First-principles data

Task: estimate the r²SCAN+rVV10 result for MgCO3 in #155.
Answer: volume per atom 9.6 Å³ per atom
In the lab, MgCO3 (R-3c) shows a volume of 9.31 Å³/atom (297 K, diffraction).

Q: What does G0W0 with the Wannier-Mott model (from r²SCAN) give for GeSiS3 in #14 (remark: with the binding by the Wannier-Mott model)?
A: The theoretical optical band gap (G0W0-BSE) is 3.17 eV and the G0W0-BSE energy of the first direct exciton is 3.19 eV.